First-principles data

## bcc Fe
PBEsol results
single-crystal elastic constant C12: 175.9 GPa
single-crystal elastic constant C44: 125.4 GPa
largest atomic spin magnetic moment: 2.101 μB
ν (Hill average): 0.303
polycrystalline P-wave velocity: 6.525 km/s
aggregate shear-wave velocity V<sub>S</sub>: 3.469 km/s
observed: C12 141 GPa (α, single crystal), C44 116 GPa (α (ferrite), single crystal), ordered moment 2.2 μB (bcc, for Fe, 0 K, neutron diffraction), Poisson's ratio 0.293 (293 K), longitudinal speed of sound 5.95 km/s (polycrystal, 295 K), transverse speed of sound 3.23 km/s (293 K, isotropic solid)